| Compound | Symmetry | System | Functional | Remark | Highest phonon wavenumber at q = 0 (without LO–TO splitting) [cm-1] | measured |
|---|---|---|---|---|---|---|
| Sc2CS | R3m, no. 160 | -1% equibiaxial strain in (0001) | PBEsol | without LO-TO splitting | 551 | - |
| Cs3SeO4H | P-43m, no. 215 | - | r2SCAN | without LO-TO splitting | 842 | - |
| copper monoiodide (CuI) | Cmme, no. 67 | - | r²SCAN+D3(BJ) | without LO-TO splitting | 244 | CuI (F-43m): highest zone-centre phonon 133 cm⁻¹ (single crystal, 80 K, Raman) |
| PdIn | Pm-3m | +2% biaxial strain in the (111) plane, other dimensions held | PET-MAD-S 1.6 (machine-learned potential) | without LO-TO splitting | 130 | - |
| YBS3 | C2/m, no. 12 | +2.25% equibiaxial strain in (001) | PBEsol | without LO-TO splitting | 671 | - |
| MnAg2AuS4 | I-42m | +1% biaxial strain in the (001) plane | r2SCAN | without LO-TO splitting | 357 | - |
| AlWO4 | C2/m, no. 12 | -1% equibiaxial strain in (010) | r2SCAN | without LO-TO splitting | 918 | - |
| silver aluminum ditelluride (AgAlTe2) | P4_2/m, no. 84 | - | HSE06 | without LO-TO splitting | 367 | - |
| Ca2SiGeO6 | Pmc2_1, no. 26 | - | MACE-MPA-0 (machine-learned potential) | without LO-TO splitting | 953 | - |
| CeAg2Ga | Fm-3m | - | HSE06 | without LO-TO splitting | 143 | - |
| NaCl-type indium(II) telluride | - | -1% axial strain in the [111] direction | HSE06 | without LO-TO splitting | 81 | - |
| PdMn2Ti3 | P4/mmm, no. 123 | lattice fixed to that of Hf3Mn2Pd | SevenNet-0 (machine-learned potential) | without LO-TO splitting | 198 | - |
| chalcopyrite silver thioaluminate | I-42d, no. 122 | -1.2% equibiaxial strain in (110) | PBEsol | without LO-TO splitting | 443 | - |
| BeHg4SSe4 | R3m | - | r2SCAN | without LO-TO splitting | 527 | - |
| Ca2InGaN2 | P4mm | at 3 GPa | r2SCAN | without LO-TO splitting | 722 | - |
| alpha-platinic oxide | P6_3mc, no. 186 | +1% equibiaxial strain in (0001) | r²SCAN+D3(BJ) | without LO-TO splitting | 589 | unstrained PtO2 (α, P-3m1): highest zone-centre phonon 560 cm⁻¹ (Eg, highest of Raman-active modes only, Raman scattering) |